Simulation summary

When NbSeS (space group R3m, #160) is calculated with optB86b-vdW, the mean atomic volume is 20.7 Å³/atom.
We ran HSEsol on LiAlPoTe (space group I212121, #24) and found that its mean atomic volume is 30.6 Å³/atom.
We ran DFT-PBE on PbIF (space group P4/nmm, #129) and found that its mean atomic volume is 30.6 Å³/atom. Experiment gives it a volume of 26.33 Å³/atom (293 K, diffraction).
We ran r²SCAN+rVV10 on PbTa2S2 (space group P-3m1, #164) and found that its mean atomic volume is 20.8 Å³/atom.
When BIBO (BiB3O6) is calculated with DFT-HSE06, the mean atomic volume is 11.8 Å³/atom. As measured, it has a volume of 11.13 Å³/atom (diffraction).
We ran r²SCAN+U on Tl2PaUO6 (space group Fm-3m) and found that its mean atomic volume is 16.5 Å³/atom.
We ran DFT-r2SCAN on NaBa2IO6 (space group Fm-3m) and found that its mean atomic volume is 14.5 Å³/atom.
We ran DFT-PBE on UVN3 (space group Pnma, #62) and found that its mean atomic volume is 10.9 Å³/atom.
We ran DFT-PBE on YTiIr (space group P4/nmm, #129) and found that its mean atomic volume is 21.1 Å³/atom.
We ran DFT-PBE on MgCuBe (space group Imma, #74) and found that its mean atomic volume is 13.0 Å³/atom.
We ran DFT-r2SCAN on W2B (space group I4/mcm) and found that its mean atomic volume is 12.3 Å³/atom. As measured, it has a volume of 12.26 Å³/atom (diffraction).
When MoO (space group P42/mmc, #131) is calculated with r²SCAN+U, the mean atomic volume is 14.3 Å³/atom.
We ran DFT-r2SCAN on LaPtCu (space group P-62m, #189) and found that its mean atomic volume is 20.9 Å³/atom.
When NaBeTiCl7 (space group C2/m, #12) is calculated with r²SCAN+U, the mean atomic volume is 31.7 Å³/atom.
When CuF4 (space group Cmce, #64) is calculated with DFT-r2SCAN, the mean atomic volume is 11.6 Å³/atom.
We ran r²SCAN+rVV10 on MgMnP2S6 (space group C2) and found that its mean atomic volume is 20.6 Å³/atom.
We ran DFT-r2SCAN on Ca2Pt2Si (space group C2/c, #15) and found that its mean atomic volume is 20.7 Å³/atom.
When Rb3U4O12 (space group P4mm, #99) is calculated with r²SCAN+U, the mean atomic volume is 16.7 Å³/atom.
We ran DFT-r2SCAN on YZr5Pb2Se (space group Amm2, #38) and found that its mean atomic volume is 23.1 Å³/atom.
We ran r²SCAN0 on LiCl (space group P63mc) and found that its mean atomic volume is 20.2 Å³/atom. When LiCl (Fm-3m) is measured, the volume is 17.00 Å³/atom (diffraction).
When KBi2CuS4 (space group Cmc21) is calculated with DFT-PBE, the mean atomic volume is 25.6 Å³/atom. In the lab, it shows a volume of 24.71 Å³/atom (diffraction).
When Ba10LaVO13 (space group P4mm, #99) is calculated with r²SCAN+U, the mean atomic volume is 19.4 Å³/atom.
We ran DFT-r2SCAN on KAlSiS4 (space group P4/nbm) and found that its mean atomic volume is 26.0 Å³/atom.
When AgHg2AsS4 (space group Cm, #8) is calculated with r²SCAN+rVV10, the mean atomic volume is 23.4 Å³/atom.
We ran r²SCAN+rVV10 on AgRhF6 (space group R-3, #148) and found that its mean atomic volume is 12.8 Å³/atom.
When Mn4CoGa (space group Imm2, #44) is calculated with DFT-r2SCAN, the mean atomic volume is 13.5 Å³/atom.
We ran DFT-r2SCAN on PbBO3 (space group R-3, #148) and found that its mean atomic volume is 12.8 Å³/atom.
We ran r²SCAN+rVV10 on As2Se2S (space group P21/m, #11) and found that its mean atomic volume is 23.5 Å³/atom.
When KLuS2 (space group R-3m) is calculated with r²SCAN+rVV10, the mean atomic volume is 24.3 Å³/atom. Measurements on KLuS2 (R-3m) find a volume of 24.61 Å³/atom (301 K, diffraction).
We ran DFT-PBE on Hg (space group P63/mmc, #194) and found that its mean atomic volume is 31.3 Å³/atom. Measurements on Hg (P21/c) find a volume of 45.13 Å³/atom (diffraction).
When MnTe (space group P4/nmm, #129) is calculated with DFT-r2SCAN, the mean atomic volume is 30.8 Å³/atom. In experiments on MnTe (P63/mmc), the volume is 25.70 Å³/atom (300 K, diffraction).
We ran DFT-r2SCAN on Sn3S13 (space group Cm, #8) and found that its mean atomic volume is 26.2 Å³/atom.